First-principles data

Measurements on TiZrO4 (alloy, Pbcn) find a formation enthalpy of -2024 kJ/mol (298 K, oxide-melt solution calorimetry).
Q: What does MACE-MPA-0 (machine-learned potential) give for TiZrO4 (space group Pc)?
A: The energy of formation is -3.34 eV per atom.

Q: What does PBE give for LiIrF6 (space group #148) (remark: doubtful: it includes the strain energy of another functional's geometry)?
A: The energy of formation is -1.90 eV per atom.